compound, symmetry, case, functional, remark, result, measured
HfLu2O5, C2/c, -, PBEsol, -, calculated minimum direct band gap 4.479 eV, -
NiCaGeH, P4/nmm, -, PBEsol, -, intrinsic resistivity at 300 K 23.0 micro-ohm cm, -
Cd5Cu, P4/mmm, -, HSE06, doubtful: it relaxed to a cell whose proportions differ from the given one's by over 8%, cell volume per atom 20.1 Å³/atom, -
Ni2CuLa2, Immm, -, PET-OMat-S (machine-learned potential), -, Hill shear modulus 20.36 GPa; isotropic Young's modulus in the Voigt–Reuss–Hill (VRH) scheme 56.08 GPa; Poisson's ratio (Voigt–Reuss–Hill average) 0.377; longitudinal acoustic velocity (polycrystalline average) 3.660 km/s; transverse elastic wave velocity in the polycrystal 1.625 km/s; Debye temperature from elastic constants 201.9 K, -
Nb2SrCa3O9, P-3m1, -, SevenNet-0+D3(BJ) (machine-learned potential), without LO-TO splitting, ω_max(Γ) 859 cm-1, -
BaZrIr, P4/nmm, -, PBEsol, doubtful, c-axis Drude plasma frequency 3.100 eV, -
ReNb2ZrS8, P3m1, -, r2SCAN, -, net magnetization 0.15 μ_B/atom, -
anatase-type ZrO2, I41/amd, at 8 GPa, PBEsol, -, lowest optical phonon frequency at Γ (imaginary shown as negative) 95.93 cm-1, -
Ag3CuNi, Cm, at 4 GPa, MACE-MPA-0 (machine-learned potential), without LO-TO splitting, ω_max(Γ) 193 cm-1, -
MnAu7, I4/mmm, -, PBEsol, -, cell volume per atom 16.8 Å³/atom, -
ordered ScW0.5Mo0.5, P4mm, -, HSE06, doubtful: it includes the strain energy of another functional's geometry, E_form 0.06 eV per atom, -
AgYSe2, C2/m, -1% biaxial strain in the (010) plane, r2SCAN, -, cell volume per atom 25.9 Å³/atom, -
AgNa3Cs2F6, C2, -, HSE06, -, calculated minimum direct band gap 4.734 eV, -
TaSe2, R-3m, "-2.25% uniaxial strain along [11-20], other dimensions held", N12, -, density of states N(E) averaged over approximately EF ± 0.2 eV 0.536 states/eV per atom; mean carrier speed at the Fermi energy 5.100 10⁵ m/s, -
CoNiCuAl2, P3m1, +1.5% shear strain between [0001] and [1-100], r2SCAN, without LO-TO splitting, ω_max(Γ) 407 cm-1, -
SO2, P2_12_12_1, +3% shear strain between [001] and [010], TPSSh, -, calculated bandgap energy 3.98 eV, -
Ru3WSi4, R3, +1.5% shear strain between [11-20] and [1-100], PET-MAD-S 1.6 (machine-learned potential), without LO-TO splitting, ω_max(Γ) 418 cm-1, -
EuGe2-type BaSi2, -, +1.5% biaxial strain in the (0001) plane, PBEsol, -, phonon-limited in-plane resistivity ρab at 300 K 25.28 micro-ohm cm; ρph(300 K) along c 51.50 micro-ohm cm; total EPC strength λ 0.511; electronic mean free path ℓ at 300 K 6.312 nm, -
ordered RbIn0.5Ga0.5H2, Amm2, -, HISS, -, calculated minimum direct band gap 1.788 eV, -
InSc3Sr2O8, Cm, -, HSE06, doubtful: it includes the strain energy of another functional's geometry, mixing enthalpy with respect to Cmcm SrSc2O4 and Cmcm SrIn2O4 7.728 meV atom⁻¹, -
In4NPAs2, I-4, -, PET-OMAD-S+D3(BJ) (machine-learned potential), -, E_form -0.06 eV per atom, -
Al2In3N2P3, R3m, "+2.4% uniaxial strain along [1-100], other dimensions held", PBEsol, -, lowest optical phonon frequency at Γ (imaginary shown as negative) 41.26 cm-1, -
AgInSn2, P4/mmm, +4.5% shear strain between [100] and [001], HISS, -, calculated bandgap energy 0.00 eV, -
Ba2GeS4, P2_1/m, -, PBEsol, -, cell volume per atom 26.7 Å³/atom, Ba2GeS4 (Pnma): volume 26.92 Å³/atom (diffraction)
B2NP, R3m, +0.75% biaxial strain in the (0001) plane, HSE06, -, cell volume per atom 8.8 Å³/atom, -
BiTlTe2, R3m, -, vdW-DF3-opt1, -, cell volume per atom 34.7 Å³/atom, -
Al2In4AsP5, P3m1, -, HSE12s, -, calculated minimum direct band gap 1.532 eV, -
InCrCu2O4, C2/m, -, PET-OMat-S (machine-learned potential), not the ground state, cell volume per atom 12.8 Å³/atom, -
AgLi3Pd2Y6, I4mm, -, PBEsol, -, density of states N(E) averaged over approximately EF ± 0.4 eV 0.906 states/eV per atom; Hill shear modulus 24.82 GPa; isotropic Young's modulus in the Voigt–Reuss–Hill (VRH) scheme 64.19 GPa; ω_max(Γ) of the simulation cell 339.2 cm-1; mixing enthalpy with respect to P4/mmm Y3PdAg2 and P4/mmm Y3PdLi2 -12.21 meV atom⁻¹; Poisson's ratio (Voigt–Reuss–Hill average) 0.293, -
ZnCa2PAs, Cmc2_1, -, PBEsol, -, directionally averaged hole effective mass (harmonic mean) 0.345 m_0; Hill shear modulus 35.45 GPa; isotropic Young's modulus in the Voigt–Reuss–Hill (VRH) scheme 87.82 GPa; ω_max(Γ) of the simulation cell 288.4 cm-1; Poisson's ratio (Voigt–Reuss–Hill average) 0.239; longitudinal acoustic velocity (polycrystalline average) 5.239 km/s, -
CuBC4N4, P-43m, +2.4% biaxial strain in the (111) plane, HSE06+BSE, -, binding energy of the lowest zero-momentum exciton 1.540 eV; E_opt (first bright exciton) 3.420 eV; n_BSE(589 nm) 1.957, -
BiNiSc, F-43m, on the lattice of YNiBi, LDA, -, maximum spin magnetic moment on a single atom 0.000 μB, -